Simulation summary

| Crystal | Symmetry | Case | Functional | Remark | Result | experimental value |
|---|---|---|---|---|---|---|
| Pt₃Zn₂Ni | No. 12 | - | PBE | - | mean atomic volume 14.2 A^3/atom | - |
| Sc5In2N7 | C2/m | neutral N vacancy (next to 1 In and 5 Sc), 42-atom cell, from the pure elements | SevenNet-0 (machine-learned potential) | - | formation energy E_f 3.44 eV | - |
| chalcopyrite ZnGeAs₂ | No. 122 | neutral Zn vacancy, vs. pure elements, 32 atoms/cell | PBEsol | - | formation energy E_f 1.93 eV | - |
| GeSiO₄ | No. 65 | (010) slab, 12.3 Å thick film | PBEsol | - | specific surface energy 1.12 J m⁻² | - |
| LaAu₂ | No. 74 | neutral La vacancy, in the lanthanum-rich limit, using a cell of 24 atoms | PBE | - | formation energy E_f 3.05 eV | - |
| Bi₄SeS₃I₄ | No. 6 | - | LDA | - | mean atomic volume 29.6 A^3/atom | - |
| TiTaAl4 | Amm2 | (010) surface, 3.9 Å film | PBEsol | - | specific surface energy 2.01 J m⁻² | - |
| Ag2AlGaS4 | I-4 | neutral Al-on-Ga antisite, 32-atom cell, from the pure elements | r²SCAN | - | formation energy E_f -1.15 eV | - |
| GaAl₃O₆ | No. 146 | Pb at the Ga position, on 1 of 4 sublattice sites | PBE | doubtful | calculated width of the largest electronic gap close to EF 2.117 eV | GaAl3O6 (alloy, R-3c): band gap = 7.88 eV (film, XPS energy-loss onset) |
| thortveitite-type Cd₂As₂O₇ | - | (110) slab, 16.4 Å thick film | SevenNet-0 (machine-learned potential) | - | specific surface energy 0.39 J m⁻² | - |
| tetragonal WSi2 | I4/mmm | - | PBE | - | D(E) averaged from about 0.2 eV below to about 0.2 eV above EF 0.088 states/eV per atom | - |
| In₃GaO₆ | No. 146 | Sn at the In position (site 1 of 3), on 1 of 12 sublattice sites | PBEsol | - | cell parameter a 5.409 Å; c 14.26 Å; doped-site bond distance d_avg, averaged over the 6 nearest neighbours 2.125 Å; per-atom volume change ΔV/V0 0.815 % | - |
| CoPt2Ni | Pmmm | (110) surface, 6.4 Å film | EAM (force field) | - | specific surface energy 2.38 J m⁻² | - |
| LaScTe₃ | No. 156 | two-dimensional (2D) nanosheet, 3-layer-thick film | PBE+D3(BJ) | - | cleavage energy Ecl 0.41 J m⁻² | - |
| BN | No. 36 | neutral B-on-N antisite defect, in-plane strain: -3% biaxial, plane: (101̄0), cell size: 32 atoms, μ_N at the N-rich limit | PBEsol | - | formation energy E_f 10.96 eV | - |
| TaN | P-62m | (10-10) surface, 16.3 Å film | PBE | doubtful: it includes the strain energy of another functional's geometry | specific surface energy 2.75 J m⁻² | - |
| TiNiGe₂ | No. 31 | (100) slab, 7.7 Å thick film | PBEsol | - | ⟨dNN⟩ 2.451 Å; distance between the top and bottom atomic planes of the slab 6.165 Å; shortest interatomic distance 2.341 Å | - |
| La₃YO₆ | No. 6 | F at the O position (site 6 of 6), 16.7% F-doped | r²SCAN | - | cell parameter a 5.885 Å; unit cell dimension b 4.046 Å; c 6.728 Å; per-atom volume change ΔV/V0 2.016 % | - |
| B2 HfOs | - | (110) slab, 11.4 Å thick film | PBE | - | D(E) averaged from about 0.2 eV below to about 0.2 eV above EF 0.611 states/eV per atom | - |
| TiSi | No. 65 | Ge at the Si position, 6.25% Ge-doped | PBE | - | D(E) averaged from about 0.4 eV below to about 0.4 eV above EF 0.626 states/eV per atom | - |
| cooperite (PtS) | - | (101) slab, 18.1 Å thick film | PBEsol | - | specific surface energy 0.92 J m⁻² | - |
| BAlN₂ | No. 31 | (010) slab, 15.1 Å thick film | LDA | - | EA 4.72 eV | - |
| ScGaO₃ | No. 155 | - | PBEsol | - | electron band mass 0.44 m0 | - |
| SrSi2 | P4132 | (001) surface, 6.5 Å film | PBE | doubtful: it includes the strain energy of another functional's geometry | specific surface energy 0.86 J m⁻² | - |